Computed values

* Gd5P5Ru2 in I4/mmm: DFT-r2SCAN volume 21.5 Å³/atom
* Al2Au6C3V6 in P-3m1, (0001) face: DFT-r2SCAN surface energy 0.84 J/m2
* CN3NaSi in Pca2_1: DFT-r2SCAN energy of formation -0.72 eV/atom
* BaEuO2 in R-3m: DFT-r2SCAN energy of formation -2.87 eV/atom
* wurtzite ZnTe in P63mc: HSE06+D3 volume 27.6 Å³/atom; vs expt.: volume 27.59 Å³/atom (diffraction)
* As2BaCu4 in R-3m: DFT-r2SCAN volume 17.9 Å³/atom; vs expt.: volume 18.09 Å³/atom (diffraction)
* LaEr2S3F3 in P4/nmm: DFT-r2SCAN energy of formation -3.36 eV/atom
* Ir4KLiSi4 in P4/mmm, (001) face, terminated at a different atomic plane: DFT-PBE surface energy 0.52 J/m2
* LaPt3 in Pm-3m, (221) surface: DFT-r2SCAN surface energy 0.99 J/m2
* rhombohedral perovskite lanthanum aluminate: evGW0 computed band gap 6.42 eV; vs expt.: band gap 5.6 eV (single crystal, optical measurement)
* LaAuAl3 in I4mm: DFT-PBE energy of formation -0.67 eV/atom
* AlGeLiO4 in Imma, (001) face: DFT-r2SCAN surface energy 1.42 J/m2
* Cd2F6Pb in P-31m: DFT-HSE06 computed band gap 4.82 eV
* Cl2CsLi in P4/nmm: r2SCAN+rVV10 volume 27.7 Å³/atom
* Hg2AlTaO6 in R-3, (10-14) surface: band alignment in G0W0 (on r2SCAN's bands) ionisation energy by G0W0 6.75 eV, electron affinity by G0W0 at the most stable face 4.06 eV
* BCLuRe2 in Cmcm, compare: mixture: RPBE against the same mixture energy in RPBE above the mixture of its competing phases 4 meV per atom
* cubic Cl3CsHg: HSE06+D3 computed band gap 0.50 eV
* SnS with 10^18.75 lithium dopant atoms per cubic centimetre, synthesized at 400 °C with the anion share set to 0.8: our DFT code (r2SCAN) (remark: an upper limit) log10 of the compensating charge per cm³ 12
* SnSe, doped with 10^19 cm⁻³ Li, grown at 400 °C with anion share 1 and 10^−2.5 bar of hydrogen, annealed at 275 °C: our DFT code (r2SCAN) log10 of the holes per cm³ 19.76, log10 of the compensating charge per cm³ 12.29, log10 of the solubility per cm³ 19.83, supersaturation -0.143 eV
* Sr2Ca(BO3)2 in C2/m: an optimally tuned hybrid with spin-orbit coupling computed band gap 7.20 eV
* Y5AgSn3 in P63/mcm: DFT-r2SCAN density 6.23 g/cm³, energy above competing phases 18 meV/atom, cohesive energy 4.46 eV/atom, states at Fermi level 0.65 per eV per atom
* Ag2SiSe3 in Cmc21: DFT-HSE06 computed band gap 1.48 eV
* Al4BaHLa in P3m1: DFT-r2SCAN volume 24.1 Å³/atom
* copper alloyed with 0.41% zirconium and having 30 nm grains with Σ5(310) boundaries: our DFT code (PBE) with saddles activation energy of the metal in the covered boundary 1.35 eV, solute left in the grains 0.027 at%, segregation energy -1.63 eV, log10 of the lifetime in hours 6.25
* InPt2Sn2 in P6_3/mmc: DFT-r2SCAN energy of formation -0.55 eV/atom
* Cs3ScICl5 in C2/c: derived from our DFT code (HSE06), and from the study of self-trapping (r2SCAN+rVV10, with the carrier's self-interaction removed) computed band gap less the depth of the self-trapped hole's level 2.35 eV
* Pa3Sc in Pm-3m: DFT-PBE density 12.39 g/cm³, cohesive energy 6.14 eV/atom, states at Fermi level 2.146 per eV per atom
* Cl2NbS2 in C2/m, (001) face: r2SCAN+rVV10 semilocal electron affinity 4.09 eV, semilocal ionisation energy 5.72 eV
* CaPr2Pt2 in R-3: DFT-r2SCAN density 8.98 g/cm³, energy above competing phases -4 meV/atom, states at Fermi level 0.66 per eV per atom
* Si: the Si(001) surface with 1 Cl, 1 F and 2 H added, structure 809bd2: DFT-r2SCAN energy from the start -2.91 eV
* LiBiMgCl6 in P312: r2SCAN+rVV10 density-of-states mass of the electrons 2.02 mₑ, electron mass in the lightest direction 1.07 mₑ, electron mass in the heaviest direction 10.8 mₑ, electrons' distance to the next band at their edge 0.47 eV, density-of-states mass of the holes 2.37 mₑ, hole mass in the lightest direction 1.32 mₑ
* SiGe:Ga (30% Ge, N_Ga = 10^20.1 cm⁻³, T_growth = 900 °C): VASP (PBEsol) log10 of the holes per cm³ 20.10, log10 of the solubility per cm³ 20.42, supersaturation -0.130 eV